Simulation summary

According to PBE, MoW₂O₉ (space group Cmmm, #65) (biaxial ε∥ = +1.2%, (001) plane) has a cell volume per atom of 15.5 Å^3/atom.
According to PBEsol, orthorhombic tridymite (silicon(IV) oxide) (space group C222₁, #20) (biaxial ε∥ = -1%, (001) plane) has a cell volume per atom of 15.1 Å^3/atom. Experiment gives unstrained SiO2 (C2221) a volume of 15.08 Å³/atom (diffraction).
At the PBEsol level, rhodochrosite (MnCO3) (space group R-3c) (+2% biaxial strain in the (10-10) plane) shows a cell volume per atom of 10.2 Å^3/atom. As measured, unstrained MnCO3 (R-3c) has a volume of 10.29 Å³/atom (295 K, diffraction).
At the PBEsol level, Na₂PO₈Cl (space group P3, #143) (uniaxially strained by -3% along [0001]) shows a cell volume per atom of 26.1 Å^3/atom.
According to CHGNet 0.3.0 (machine-learned potential), Ti₂ZnNiO₆ (space group R3, #146) has a cell volume per atom of 10.5 Å^3/atom.
At the PBEsol level, SnAuAg₂ (space group P3m1, #156) (P = 8 GPa) shows a cell volume per atom of 17.6 Å^3/atom.
At the PBEsol level, half-Heusler BiMgLi (space group F4̄3m, #216) shows a cell volume per atom of 25.7 Å^3/atom.
At the GFN1-xTB (tight binding) level, ordered W₀.₂₅Mo₀.₇₅S₂ (space group P6̄m2, #187) (remark: doubtful: it relaxed to a cell whose proportions differ from the given one's by over 8%) shows a cell volume per atom of 17.6 Å^3/atom.
At the PET-MAD-S 1.6 (machine-learned potential) level, BaHg2Si2Se7 (space group Pc) shows a cell volume per atom of 30.7 Å^3/atom.
At the SevenNet-0 (machine-learned potential) level, Zr₂SrBaO₆ (space group P4/mmm, #123) shows a cell volume per atom of 15.1 Å^3/atom.
At the PBE+D3 level, AgCu₂La₂ (space group P4/mbm, #127) shows a cell volume per atom of 23.2 Å^3/atom.
According to PET-OMAD-S (machine-learned potential), AlTa₃C₂ MAX phase has a cell volume per atom of 13.1 Å^3/atom. Experiment gives AlTa3C2 (P63/mmc) a volume of 13.32 Å³/atom (293 K, diffraction).
At the rev-vdW-DF2 level, MoTaS₄ (space group Pm, #6) shows a cell volume per atom of 18.4 Å^3/atom.
At the SevenNet-l3i5 (machine-learned potential) level, SrCaZr2O6 (space group P4/mmm) shows a cell volume per atom of 14.6 Å^3/atom.
According to MACE-MPA-0 (machine-learned potential), Ga₂SrAs₂ (space group P2₁/c, #14) (biaxial ε∥ = -1%, (001) plane) has a cell volume per atom of 24.7 Å^3/atom.
According to EAM (force field), AlCuCoW (space group P4mm, #99) (uniaxially strained by +1% along [100]) has a cell volume per atom of 13.9 Å^3/atom.
At the PBEsol level, Ti₂PbSrO₆ (space group P4/mmm, #123) (biaxial ε∥ = +1.5%, (001) plane) shows a cell volume per atom of 12.2 Å^3/atom.
According to PET-OMat-S (machine-learned potential), Ga₃P₂As (space group Imm2, #44) has a cell volume per atom of 21.8 Å^3/atom.
At the PBE level, PbBaOS (space group R3m, #160) (uniaxially strained by +1% along [0001]) shows a cell volume per atom of 25.2 Å^3/atom.
According to WC, wurtzite lithium fluoride (space group P6₃mc, #186) has a cell volume per atom of 10.1 Å^3/atom. When LiF (Fm-3m) is measured, the volume is 8.17 Å³/atom (diffraction).
At the r2SCAN level, SnGeSi₂O₈ (space group C2, #5) (biaxial ε∥ = -2%, (010) plane) shows a cell volume per atom of 14.6 Å^3/atom.
At the PBE level, ordered CdSe₀.₅Te₀.₅ (space group P3m1, #156) shows a cell volume per atom of 32.9 Å^3/atom.
At the PBE level, Ga₃PdVEr (space group Cmcm, #63) shows a cell volume per atom of 17.7 Å^3/atom.
According to revTPSS, Al₃Ru₂Ti₃ (space group Pmm2, #25) has a cell volume per atom of 14.7 Å^3/atom.
At the PBEsol level, Ti₂La₃N₃O₄ (space group I4̄m2, #119) shows a cell volume per atom of 13.0 Å^3/atom.
According to PET-MAD-S 1.6+D3(BJ) (machine-learned potential), Sb2Te3 (space group R-3m) (+1% biaxial strain in the (0001) plane) has a cell volume per atom of 33.2 Å^3/atom. Experimentally, unstrained Sb2Te3 (R-3m) has a volume of 31.24 Å³/atom (diffraction).
According to PBE+D3(BJ), ZnGeN₂ (zinc germanium dinitride) (space group P3m1, #156) (biaxial ε∥ = +2.25%, (0001) plane) has a cell volume per atom of 12.3 Å^3/atom. As measured, unstrained ZnGeN2 (Pna21) has a volume of 11.40 Å³/atom (diffraction).
According to PBE+D3(BJ), Pt₂HfSe₆ (space group P3̄m1, #164) (uniaxially strained by +0.5% along [11̄00]) has a cell volume per atom of 21.6 Å^3/atom.
According to MACE-MPA-0 (machine-learned potential), CoRh (space group R3̄m, #166) (biaxial ε∥ = +2.4%, (112̄0) plane) has a cell volume per atom of 13.4 Å^3/atom.
According to PET-OMAD-S+D3(BJ) (machine-learned potential), ordered GaSe₀.₅S₀.₅ (space group P6̄m2, #187) has a cell volume per atom of 21.6 Å^3/atom.
According to PBE, AlGaCu₂O₄ (space group P2/m, #10) (P = 7.5 GPa) has a cell volume per atom of 10.4 Å^3/atom.
At the PBEsol level, CdZnBe₂O₄ (space group Pm, #6) shows a cell volume per atom of 9.8 Å^3/atom.